{"compound": "Ni₄Pd₅", "space_group": "Immm, No. 71", "system": "-1% strain applied along the [100] axis", "method": "DFT (PBEsol)", "V/N [Å^3/atom]": 12.8}
{"compound": "TiAl₂N₃", "space_group": "Cmmm, No. 65", "method": "DFT (PBEsol)", "V/N [Å^3/atom]": 8.7}
{"compound": "AlTi₂O₅", "space_group": "Cmcm, No. 63", "method": "DFT (PBEsol)", "V/N [Å^3/atom]": 10.8}
{"compound": "WO3", "space_group": "P4/nmm", "method": "optB86b-vdW", "V/N [Å^3/atom]": 14.1, "experiment": "volume 13.83 Å³/atom (diffraction)"}
{"compound": "AlGa₆As₆Sb", "space_group": "R3m, No. 160", "method": "GFN1-xTB (tight binding)", "V/N [Å^3/atom]": 24.4}
{"compound": "hexagonal zinc telluride", "space_group": "P6₃mc, No. 186", "method": "r2SCAN meta-GGA", "V/N [Å^3/atom]": 28.6, "experiment": "volume 27.59 Å³/atom (diffraction)"}
{"compound": "Ni₃Zn", "space_group": "I4/mmm, No. 139", "method": "PET-OMat-S (machine-learned potential)", "V/N [Å^3/atom]": 11.3}
{"compound": "Ga₅NiLa₃", "space_group": "P-62m, No. 189", "method": "r2SCAN meta-GGA", "V/N [Å^3/atom]": 22.1}
{"compound": "CSe2", "space_group": "P42/mnm", "system": "started as P41212", "method": "rVV10", "V/N [Å^3/atom]": 29.4}
{"compound": "In₂Cu₂AgAu₂", "space_group": "C2/m, No. 12", "method": "PET-OMAD-S (machine-learned potential)", "V/N [Å^3/atom]": 16.6}
{"compound": "AgKC₂N₂", "space_group": "R-3m, No. 166", "method": "DFT (PBEsol)", "V/N [Å^3/atom]": 23.4, "experiment": "AgKC2N2 (P-31c): volume 23.02 Å³/atom (diffraction)"}
{"compound": "Ta3W3Mo2", "space_group": "Immm", "system": "-2.4% uniaxial strain along [001]", "method": "DFT (PBEsol)", "V/N [Å^3/atom]": 16.1}
{"compound": "Cd4HgSe2Te3", "space_group": "R3m", "system": "+3.6% uniaxial strain along [11-20]", "method": "HSE06 hybrid DFT", "V/N [Å^3/atom]": 33.1}
{"compound": "AlGa₆BN₄As₄", "space_group": "P1, No. 1", "system": "biaxial ε∥ = +1.5%, (001) plane", "method": "PET-OMat-S+D3(BJ) (machine-learned potential)", "V/N [Å^3/atom]": 15.9}
{"compound": "2H-copper aluminum oxide", "system": "biaxial ε∥ = +0.5%, (10-10) plane", "method": "HSE06 hybrid DFT", "V/N [Å^3/atom]": 10.1, "experiment": "unstrained CuAlO2 (P63/mmc): volume 9.99 Å³/atom (diffraction)"}
{"compound": "Ni₇Rh", "space_group": "Fm-3m, No. 225", "method": "HSE06 hybrid DFT", "V/N [Å^3/atom]": 11.7}
{"compound": "MoTaTi₂C₃", "space_group": "P-1, No. 2", "system": "biaxial ε∥ = -1%, (010) plane", "method": "r2SCAN meta-GGA", "V/N [Å^3/atom]": 11.6}
{"compound": "B₃Al₅As₃Sb₅", "space_group": "R3m, No. 160", "method": "r2SCAN meta-GGA", "V/N [Å^3/atom]": 22.9}
{"compound": "AlBiO₃", "space_group": "P2₁/m, No. 11", "method": "MACE-MPA-0 (machine-learned potential)", "V/N [Å^3/atom]": 13.9}
{"compound": "chalcopyrite copper aluminum diselenide", "system": "-1% strain applied along the [001] axis", "method": "SCAN", "V/N [Å^3/atom]": 21.4, "experiment": "unstrained CuAlSe2 (I-42d): volume 21.54 Å³/atom (diffraction)"}
{"compound": "MgCu₂Cl₄", "space_group": "Aem2, No. 39", "system": "at 2 GPa", "method": "GFN1-xTB (tight binding)", "V/N [Å^3/atom]": 20.8}
{"compound": "Ba2SrI6", "space_group": "P-62m", "system": "+0.8% uniaxial strain along [11-20]", "method": "HSE06 hybrid DFT", "V/N [Å^3/atom]": 40.8}
{"compound": "MgNi₁₂Si₃", "space_group": "P4/mmm, No. 123", "method": "SevenNet-0 (machine-learned potential)", "V/N [Å^3/atom]": 11.0}
{"compound": "Nb₅Zr₄", "space_group": "P-3m1, No. 164", "method": "PET-MAD-S 1.6 (machine-learned potential)", "remark": "doubtful: it relaxed to a cell whose proportions differ from the given one's by over 8%", "V/N [Å^3/atom]": 20.3}
{"compound": "lead metastannate (PbSnO₃)", "space_group": "P4/mbm, No. 127", "method": "DFT (PBEsol)", "V/N [Å^3/atom]": 13.5, "experiment": "PbSnO3 (Fd-3m): volume 15.39 Å³/atom (diffraction)"}
{"compound": "Sn₄Rh", "space_group": "P3₁21, No. 152", "method": "DFT (PBEsol)", "V/N [Å^3/atom]": 22.8}
{"compound": "MoSiC₂", "space_group": "P-4m2, No. 115", "system": "at 7.5 GPa", "method": "TPSS", "V/N [Å^3/atom]": 11.4}
{"compound": "L12 titanium trialuminide", "space_group": "Pm-3m, No. 221", "method": "HSE03", "V/N [Å^3/atom]": 15.5}
{"compound": "Si", "space_group": "Ia-3", "system": "-3% uniaxial strain along [110]", "method": "DFT (PBEsol)", "V/N [Å^3/atom]": 17.8, "experiment": "unstrained Si (Ia-3): volume 18.26 Å³/atom (diffraction)"}
{"compound": "Mo₅Al", "space_group": "Cmmm, No. 65", "method": "HSE06 hybrid DFT", "V/N [Å^3/atom]": 15.3}
{"compound": "AgCNSe", "space_group": "Pnnm, No. 58", "system": "biaxial ε∥ = -1.2%, (010) plane", "method": "SevenNet-l3i5 (machine-learned potential)", "V/N [Å^3/atom]": 23.8}
{"compound": "VNbI₆", "space_group": "P-31m, No. 162", "system": "+0.75% strain applied along the [11-20] axis", "method": "rev-vdW-DF2", "V/N [Å^3/atom]": 34.8}